DFT results

Compound, Space group, Method, Result
cubic C3P4, "P-43m, No. 215", r²SCAN+rVV10, volume per atom 10 Å3/atom
farringtonite Mg3(PO4)2, P21/c, "a hybrid's calculation of manganese's light (HSE06 ΔSCF on r²SCAN+U's structure, scaled to measurement)", Mn²⁺ photoluminescence (PL) energy 1.998 eV
rhombohedral MgHf(BO3)2, "R-3, No. 148", r²SCAN+rVV10, magnetization M 0.0 μ_B/atom
orthorhombic Mn3Pd5, "Cmmm, No. 65", DFT (r2SCAN), crystal density 9.75 g cm⁻³; ΔE vs. competing phases 2 meV atom⁻¹; cohesive energy (E_coh) 4.25 eV per atom; total DOS at the Fermi energy 0.29 per eV per atom